{"formula": "AgI", "sg": "Fm-3m", "xc": "r2SCAN+D3(BJ)", "calculated smallest direct gap [eV]": 3.139, "experiment": "AgI (P63mc): band gap 2.8 eV"}
{"formula": "ordered Si0.5Ge2.5P4", "sg": "Pm", "case": "at 3 GPa", "xc": "r²SCAN", "lattice parameter a [Å]": 9.663, "b lattice parameter [Å]": 3.703, "cell length c [Å]": 9.716, "density [g/cc]": 3.487, "average distance from each atom to its closest neighbor [Å]": 2.273, "minimum first-shell distance around Ge [Å]": 2.271}
{"formula": "V3Mn3Sn2", "sg": "P-6m2", "xc": "PET-OMat-S (machine-learned potential)", "Hill-averaged shear modulus G_H [GPa]": 52.55, "E_Hill [GPa]": 135.2, "elastic stiffness constant C11 [GPa]": 162.0, "elastic stiffness constant C12 [GPa]": 77.37, "elastic stiffness constant C13 [GPa]": 61.16, "elastic stiffness constant C33 [GPa]": 232.2}
{"formula": "CdZnSSe", "sg": "P3m1", "case": "-0.8% [0001] uniaxial strain", "xc": "r²SCAN", "lowest optical phonon frequency at Γ (imaginary shown as negative) [cm^-1]": 45.04}
{"formula": "InGa3Al2P6", "sg": "P3m1", "xc": "WC", "calculated band gap E_g [eV]": 0.95}
{"formula": "germanium", "xc": "PBEsol", "density of states N(E) averaged over approximately E_F ± 0.2 eV [states/eV per atom]": 0.018, "Hill-averaged shear modulus G_H [GPa]": 47.49, "E_Hill [GPa]": 115.7, "elastic stiffness constant C11 [GPa]": 115.3, "elastic stiffness constant C12 [GPa]": 45.13, "elastic stiffness constant C44 [GPa]": 58.19, "experiment": "shear modulus 54.5 GPa (isotropic aggregate from single-crystal elastic data), Young's modulus 132 GPa, C11 129.2 GPa (single crystal, 273 K, high purity), C12 48.3 GPa (single crystal, 298 K, adiabatic), C44 67.3 GPa (diamond structure, elastic wave velocity)"}
{"formula": "aluminum nitride", "xc": "HSE06@PBE", "calculated smallest direct gap [eV]": 5.391, "experiment": "band gap 5.9 eV"}
{"formula": "CuPdAgIn", "sg": "F-43m", "xc": "PBEsol", "lowest optical phonon frequency at Γ (imaginary shown as negative) [cm^-1]": 119.8}
{"formula": "hafnium silicate", "sg": "P-421m", "xc": "WC", "CBM effective mass [mₑ]": 1.49}
{"formula": "ordered W0.25Mo0.75S2", "sg": "P-6m2", "case": "biaxial ε_∥ = +2%, (0001) plane", "xc": "PBE+D3(BJ)", "lattice parameter a [Å]": 3.212, "cell length c [Å]": 24.01, "density [g/cc]": 5.636, "average distance from each atom to its closest neighbor [Å]": 2.415, "minimum first-shell distance around S [Å]": 2.413, "longest S bond length in the first coordination shell [Å]": 2.420}
{"formula": "CuPt-ordered Ga0.5Al0.5As", "sg": "R3m", "xc": "GW (G0W0 from PBE)", "calculated smallest direct gap [eV]": 1.449}
{"formula": "Hg6Si2O7", "sg": "C2/m", "case": "+2% biaxial strain in the (010) plane", "xc": "PBEsol", "remark": "doubtful", "strain energy [meV atom⁻¹]": 6.777}